DFT results

Al6BaCu (P4/mmm) / r2SCAN (remark: metallic, and in good metals electrons carry most of the heat) / electron thermal conductivity ke at 300 K (WF law) 42 W/(m·K) / bulk/shear modulus ratio 1.45 / longitudinal sound velocity 5.88 km/s / S-wave velocity VS 3.53 km/s / mean sound speed 3.90 km/s / Debye temp. 426 K / lower limit of lattice thermal conductivity 0.97 W/(m·K)
Ca2Ge3Pd (P6/mmm) / r2SCAN (remark: metallic, and in good metals electrons carry most of the heat) / electron thermal conductivity ke at 300 K (WF law) 24 W/(m·K) / bulk/shear modulus ratio 1.57 / longitudinal sound velocity 4.89 km/s / S-wave velocity VS 2.87 km/s / mean sound speed 3.18 km/s / Debye temp. 338 K / lower limit of lattice thermal conductivity 0.76 W/(m·K); vs expt.: Debye temperature = 298 K (calorimetric, specific heat)
Al3NbTi2 (Cmmm) / r2SCAN (remark: metallic, and in good metals electrons carry most of the heat) / electron thermal conductivity ke at 300 K (WF law) 37 W/(m·K) / bulk/shear modulus ratio 1.73 / longitudinal sound velocity 7.13 km/s / S-wave velocity VS 4.07 km/s / mean sound speed 4.53 km/s / Debye temp. 533 K / lower limit of lattice thermal conductivity 1.3 W/(m·K)
B2LaOs2 (Fddd) / r2SCAN (remark: metallic, and in good metals electrons carry most of the heat) / electron thermal conductivity ke at 300 K (WF law) 19 W/(m·K) / bulk/shear modulus ratio 2.99 / longitudinal sound velocity 4.95 km/s / S-wave velocity VS 2.38 km/s / mean sound speed 2.68 km/s / Debye temp. 321 K / lower limit of lattice thermal conductivity 0.87 W/(m·K)
Ti6Ni7Ga16 (Fm-3m) / r2SCAN (remark: metallic, and in good metals electrons carry most of the heat) / electron thermal conductivity ke at 300 K (WF law) 8.5 W/(m·K) / bulk/shear modulus ratio 1.73 / longitudinal sound velocity 5.71 km/s / S-wave velocity VS 3.26 km/s / mean sound speed 3.63 km/s / Debye temp. 448 K / lower limit of lattice thermal conductivity 1.2 W/(m·K)
Ir2RuW (Cmcm) / r2SCAN (remark: metallic, and in good metals electrons carry most of the heat) / electronic contribution to the thermal conductivity (WF law, PBEsol, 300 K) 65 W/(m·K) / bulk/shear modulus ratio 1.66 / longitudinal sound velocity 5.86 km/s / S-wave velocity VS 3.39 km/s / mean sound speed 3.76 km/s / Debye temp. 462 K / lower limit of lattice thermal conductivity 1.2 W/(m·K)
GeSiTi (Fdd2) / r2SCAN (remark: metallic, and in good metals electrons carry most of the heat) / electron thermal conductivity ke at 300 K (WF law) 55 W/(m·K) / bulk/shear modulus ratio 1.26 / longitudinal sound velocity 7.07 km/s / S-wave velocity VS 4.39 km/s / mean sound speed 4.84 km/s / Debye temp. 586 K / lower limit of lattice thermal conductivity 1.5 W/(m·K)
Sc4ON3 (Pm-3m) / r2SCAN (remark: metallic, and in good metals electrons carry most of the heat) / electron thermal conductivity ke at 300 K (WF law) 61 W/(m·K) / bulk/shear modulus ratio 1.29 / longitudinal sound velocity 9.89 km/s / S-wave velocity VS 6.11 km/s / mean sound speed 6.74 km/s / Debye temp. 896 K / lower limit of lattice thermal conductivity 2.5 W/(m·K)
CuGa4Pt (P4/mmm) / r2SCAN (remark: metallic, and in good metals electrons carry most of the heat) / electron thermal conductivity ke at 300 K (WF law) 70 W/(m·K) / bulk/shear modulus ratio 3.42 / longitudinal sound velocity 4.12 km/s / S-wave velocity VS 1.89 km/s / mean sound speed 2.13 km/s / Debye temp. 248 K / lower limit of lattice thermal conductivity 0.67 W/(m·K)
CoSe2Ti3Zr3 (P-62m) / r2SCAN (remark: metallic, and in good metals electrons carry most of the heat) / electron thermal conductivity ke at 300 K (WF law) 11 W/(m·K) / bulk/shear modulus ratio 1.76 / longitudinal sound velocity 6.02 km/s / S-wave velocity VS 3.43 km/s / mean sound speed 3.81 km/s / Debye temp. 439 K / lower limit of lattice thermal conductivity 1.1 W/(m·K)
C4Ti3W (R-3m) / r2SCAN (remark: metallic, and in good metals electrons carry most of the heat) / electron thermal conductivity ke at 300 K (WF law) 20 W/(m·K) / bulk/shear modulus ratio 1.35 / longitudinal sound velocity 8.71 km/s / S-wave velocity VS 5.31 km/s / mean sound speed 5.87 km/s / Debye temp. 806 K / lower limit of lattice thermal conductivity 2.3 W/(m·K)
Co5Ni (Amm2) / r2SCAN (remark: metallic, and in good metals electrons carry most of the heat) / electronic contribution to the thermal conductivity (WF law, PBEsol, 300 K) 280 W/(m·K) / bulk/shear modulus ratio 2.51 / longitudinal sound velocity 6.14 km/s / S-wave velocity VS 3.13 km/s / mean sound speed 3.51 km/s / Debye temp. 476 K / lower limit of lattice thermal conductivity 1.4 W/(m·K)
GeScZn (P63/mmc) / r2SCAN (remark: metallic, and in good metals electrons carry most of the heat) / electron thermal conductivity ke at 300 K (WF law) 23 W/(m·K) / bulk/shear modulus ratio 1.52 / longitudinal sound velocity 5.41 km/s / S-wave velocity VS 3.21 km/s / mean sound speed 3.55 km/s / Debye temp. 406 K / lower limit of lattice thermal conductivity 0.97 W/(m·K)
orthorhombic IrV / r2SCAN (remark: metallic, and in good metals electrons carry most of the heat) / electron thermal conductivity ke at 300 K (WF law) 41 W/(m·K) / bulk/shear modulus ratio 2.12 / longitudinal sound velocity 5.54 km/s / S-wave velocity VS 2.98 km/s / mean sound speed 3.33 km/s / Debye temp. 415 K / lower limit of lattice thermal conductivity 1.1 W/(m·K)
GaMg3 (Pm-3m) / r2SCAN (remark: metallic, and in good metals electrons carry most of the heat) / electron thermal conductivity ke at 300 K (WF law) 90 W/(m·K) / bulk/shear modulus ratio 1.81 / longitudinal sound velocity 5.26 km/s / S-wave velocity VS 2.97 km/s / mean sound speed 3.30 km/s / Debye temp. 362 K / lower limit of lattice thermal conductivity 0.84 W/(m·K)
BCNiY (P4/nmm) / r2SCAN (remark: metallic, and in good metals electrons carry most of the heat) / electron thermal conductivity ke at 300 K (WF law) 43 W/(m·K) / bulk/shear modulus ratio 1.80 / longitudinal sound velocity 7.08 km/s / S-wave velocity VS 4.00 km/s / mean sound speed 4.45 km/s / Debye temp. 578 K / lower limit of lattice thermal conductivity 1.6 W/(m·K)
GePRu2Y (I4mm) / r2SCAN (remark: metallic, and in good metals electrons carry most of the heat) / electron thermal conductivity ke at 300 K (WF law) 50 W/(m·K) / bulk/shear modulus ratio 1.74 / longitudinal sound velocity 6.01 km/s / S-wave velocity VS 3.43 km/s / mean sound speed 3.81 km/s / Debye temp. 445 K / lower limit of lattice thermal conductivity 1.1 W/(m·K)
CuSi2Y (Cmcm) / r2SCAN (remark: metallic, and in good metals electrons carry most of the heat) / electron thermal conductivity ke at 300 K (WF law) 37 W/(m·K) / bulk/shear modulus ratio 1.63 / longitudinal sound velocity 6.33 km/s / S-wave velocity VS 3.68 km/s / mean sound speed 4.08 km/s / Debye temp. 474 K / lower limit of lattice thermal conductivity 1.2 W/(m·K)
Mo4Al (I4/m) / r2SCAN (remark: metallic, and in good metals electrons carry most of the heat) / electron thermal conductivity ke at 300 K (WF law) 25 W/(m·K) / bulk/shear modulus ratio 2.04 / longitudinal sound velocity 6.60 km/s / S-wave velocity VS 3.59 km/s / mean sound speed 4.01 km/s / Debye temp. 479 K / lower limit of lattice thermal conductivity 1.2 W/(m·K)
Al3Co2Ti (P4/mmm) / r2SCAN (remark: metallic, and in good metals electrons carry most of the heat) / electron thermal conductivity ke at 300 K (WF law) 52 W/(m·K) / bulk/shear modulus ratio 1.44 / longitudinal sound velocity 7.34 km/s / S-wave velocity VS 4.41 km/s / mean sound speed 4.88 km/s / Debye temp. 618 K / lower limit of lattice thermal conductivity 1.6 W/(m·K)
CaIr8La3 (R3m) / r2SCAN (remark: metallic, and in good metals electrons carry most of the heat) / electron thermal conductivity ke at 300 K (WF law) 5.3 W/(m·K) / bulk/shear modulus ratio 3.12 / longitudinal sound velocity 4.23 km/s / S-wave velocity VS 2.00 km/s / mean sound speed 2.26 km/s / Debye temp. 253 K / lower limit of lattice thermal conductivity 0.65 W/(m·K)
SmZn2 (Imma) / r2SCAN (remark: metallic, and in good metals electrons carry most of the heat) / electron thermal conductivity ke at 300 K (WF law) 13 W/(m·K) / bulk/shear modulus ratio 2.01 / longitudinal sound velocity 3.73 km/s / S-wave velocity VS 2.04 km/s / mean sound speed 2.27 km/s / Debye temp. 247 K / lower limit of lattice thermal conductivity 0.58 W/(m·K)
Ga2Ir2La (I4/mmm) / r2SCAN (remark: metallic, and in good metals electrons carry most of the heat) / electron thermal conductivity ke at 300 K (WF law) 34 W/(m·K) / bulk/shear modulus ratio 2.11 / longitudinal sound velocity 4.22 km/s / S-wave velocity VS 2.27 km/s / mean sound speed 2.54 km/s / Debye temp. 284 K / lower limit of lattice thermal conductivity 0.69 W/(m·K)
B11 ZrAg (P4/nmm) / r2SCAN (remark: metallic, and in good metals electrons carry most of the heat) / electron thermal conductivity ke at 300 K (WF law) 46 W/(m·K) / bulk/shear modulus ratio 2.67 / longitudinal sound velocity 4.29 km/s / S-wave velocity VS 2.15 km/s / mean sound speed 2.41 km/s / Debye temp. 263 K / lower limit of lattice thermal conductivity 0.64 W/(m·K)